[BEEF-vdW] half-Heusler TiNiSb: volume = 17.8 Å³ per atom; vs experiment: volume 16.92 Å³/atom (diffraction)
[r2SCAN+rVV10] Cs1 La1 O12 P4 (space group P2_1, No. 4): cohesive energy = 5.66 eV per atom
[revPBE+D3] lanthanum oxybromide (LaOBr) (space group P4/nmm, No. 129): volume = 21.0 Å³ per atom; vs experiment: volume 21.07 Å³/atom (diffraction)
[vdW-DF-cx] Nd2Zr2O7 (space group Fd-3m): longitudinal speed of sound = 6.78 km/s, transverse speed of sound = 3.77 km/s, Debye temperature = 521 K; vs experiment: Debye temperature 514 K (pyrochlore, powder, calorimetric, heat capacity)
[HSE06+D3] Cd2 Eu1 P2 (space group P-3m1, No. 164): calculated least direct gap = 1.04 eV; vs experiment: band gap 1.23 eV (4 K, infrared transmission edge)
[BEEF-vdW] vanadium aluminum carbide MAX phase: longitudinal speed of sound = 8.47 km/s, transverse speed of sound = 5.21 km/s, Debye temperature = 746 K; vs experiment: longitudinal speed of sound 7.989 km/s (polycrystal, ultrasonic speeds of sound), transverse speed of sound 4913 m/s, or 4.913 km/s (211 MAX phase), Debye temperature 681 K (211 MAX phase, calorimetric)
[BLYP] inverse spinel nickel ferrite (space group Imma, No. 74) (remark: the same as without the splitting, since it is a metal in BLYP): highest phonon at Γ with LO-TO splitting = 574 cm⁻¹
[r2SCAN meta-GGA] iron aluminate spinel: lattice constant a = 8.135 Å; vs experiment: a = 8.14 Å (spinel)
[BLYP] chromium arsenide (CrAs) (space group Pnma, No. 62): spin moment of Cr = 2.52 μB, spin moment of As = 0.00 μB; vs experiment: ordered moment 1.7 μB (MnP type, for Cr, double helical order)
[revPBE+D3] BaV2O6·H2O (space group P2_12_12_1, No. 19): volume = 13.7 Å³ per atom
[DFT (PBE)] ErVO4 (space group I41/amd) (remark: 4f levels left out): calculated band gap = 2.90 eV
[MS2] Os (space group P63/mmc): bulk modulus = 448 GPa; vs experiment: bulk modulus 389 GPa (hcp, powder, 298 K, isothermal, third-order Birch-Murnaghan fit, quasi-hydrostatic, X-ray diffraction)
[HSE06+D3] alpha-bismuth oxide: lattice constant a = 5.799 Å, lattice constant b = 8.032 Å, lattice constant c = 7.406 Å, cell angle β = 112.74 degrees; vs experiment: a = 5.849, b = 8.166, c = 7.51 Å (monoclinic alpha, P21/c setting, on the paper's own axes)
[HSE06 hybrid DFT] Na1 Sb1 (space group P2_1/c, No. 14): volume = 29.9 Å³ per atom; vs experiment: volume 29.80 Å³/atom (diffraction)
[revPBE] wurtzite MgTe (space group P63mc): formation energy = -0.91 eV per atom; vs experiment: formation enthalpy -1.08 eV/atom (wurtzite (B4), 298 K)
[r2SCAN meta-GGA] Ge1 In2 Li2 Se6 (space group Cc, No. 9): formation energy = -0.84 eV per atom
[revTPSS] double perovskite barium magnesium tungstate: lattice constant a = 8.109 Å; vs experiment: a = 8.112 Å (single crystal, 300 K, single-crystal X-ray diffraction)
[r2SCAN0] Li2 Mo2 O11 Se2 (space group Pmn2_1, No. 31): volume = 12.8 Å³ per atom
[r2SCAN meta-GGA] α-beryllium oxide (remark: of the electrons alone, at long wavelengths): birefringence = 0.0166; vs experiment: size of the birefringence 0.015 (bromellite, at 589 nm)
[r2SCAN+D4] rutile-type manganese(II) fluoride: isotropic shear modulus = 28.1 GPa, isotropic Young's modulus = 77.0 GPa, isotropic Poisson's ratio = 0.370, elastic constant C11 = 109 GPa, elastic constant C12 = 92.7 GPa, elastic constant C13 = 81.5 GPa; vs experiment: shear modulus 30.8 GPa (rutile, 298 K, Hill average from single-crystal elastic constants, ultrasonic pulse), Poisson's ratio 0.341 (rutile, 300 K, Hill average of single-crystal constants, pulse ultrasonic), C11 101.9 GPa (295 K, average of earlier room-temperature measurements), C12 81.6 GPa (rutile, single crystal, ultrasonic light diffraction), C13 71 GPa (rutile, single crystal, resonance frequency)
[r2SCAN0] Na2ZnSn2S6 (space group Fdd2): volume = 25.6 Å³ per atom; vs experiment: volume 25.28 Å³/atom (293 K, diffraction)
[r2SCAN meta-GGA] Cu1 Rb1 S3 Zr1 (space group Cmcm, No. 63): lattice constant a = 3.771 Å, lattice constant b = 14.789 Å, lattice constant c = 9.831 Å; vs experiment: a = 3.76 Å (single crystal, 293 K, single-crystal X-ray diffraction, on the paper's own axes)
[B3LYP] iron(II) bromide (FeBr2) (space group P-3m1, No. 164) (remark: it relaxed far from the starting structure): spin moment of Fe = 3.62 μB; vs experiment: ordered moment 4.2 μB (for Fe, 4.2 K)
[r2SCAN+D3] ferberite (iron tungstate) (remark: D3 may have made this false): lattice constant a = 4.684 Å, lattice constant b = 5.695 Å, lattice constant c = 4.943 Å, cell angle β = 89.45 degrees; vs experiment: a = 4.725, b = 5.696, c = 4.95 Å (neutron powder diffraction, on the paper's own axes)
[DFT (PBE)] scheelite-type BaMoO4 (space group I41/a): lattice constant a = 5.660 Å, lattice constant c = 12.930 Å; vs experiment: a = 5.584, c = 12.822 Å (scheelite, tetragonal, 300 K, powder XRD)
[B3LYP] Sb2O5 (space group C2/c): volume = 11.9 Å³ per atom; vs experiment: volume 11.37 Å³/atom (diffraction)
[r2SCAN+D4] Cu1 Nb2 Se12 Tl3 (space group P2_1/c, No. 14): volume = 27.3 Å³ per atom; vs experiment: volume 26.09 Å³/atom (175 K, diffraction)
[PBEsol-1/2] KF (space group Fm-3m), on the r2SCAN structure: calculated band gap = 9.84 eV; vs experiment: band gap 10.72 eV (NaCl structure)
[AM05] aluminum antimonide (AlSb): elastic constant C33 = 80.5 GPa, elastic constant C44 = 37.8 GPa, elastic constant C66 = 37.8 GPa; vs experiment: C44 40.76 GPa
[revTPSS] Magnéli phase V5O9 (space group P-1): calculated band gap = 0.00 eV; vs experiment: band gap 0.2 eV
[r2SCANh] β-strontium cyanamide: formation energy = -0.98 eV per atom; vs experiment: SrCN2 (phase not stated): formation enthalpy -72.5 kcal/mol (298 K)
[r2SCANh] lacunar spinel GaV4S8 (space group F-43m, No. 216): lattice constant a = 9.827 Å; vs experiment: a = 9.665 Å (295 K, synchrotron powder X-ray diffraction)